Compound  Symmetry  System  Theory  Remark  Result  observed
Sn3PbO8(100) surface  Cmmm, No. 65  10.2 Å slab  PBE+D3  -  electron affinity (EA) 6.6 eV  -
Bi2OS2  P4/nmm, No. 129  sheet, 2L  optB88-vdW  -  theoretical energy band gap 0.7 eV  bulk Bi2OS2 (tetragonal layered, CeOBiS2 type, P4/nmm): band gap 0.99 eV (powder, diffuse reflectance)
Ni2Pt3CoFe2  Fmm2, No. 42  -  PBE  doubtful: it includes the strain energy of another functional's geometry  energy relative to the composition-weighted average of FePt2Ni and FeCo2Ni in their Pmm2 forms -1.345 meV/atom  -
TiNb4N5  I4/mmm, No. 139  -  r2SCAN  -  density of electronic states g(E) within roughly 0.4 eV on either side of the Fermi level 0.420 states/eV per atom  -
Ga2SeS  R3m, No. 160  sheet, 1-layer slab  PBE+rVV10L  doubtful  E_vac − E_VBM 6.2 eV  -
La2SO6  C2/c  -  PBEsol  -  shortest interatomic distance 1.481 angstrom  -
TiZrO4(100) surface  I-4m2, No. 119  7.8 Å slab  PBE  -  E_vac − E_VBM 6.8 eV  -
TiZrS6  -  sheet  r2SCAN  doubtful  E_vac − E_VBM 6.0 eV  -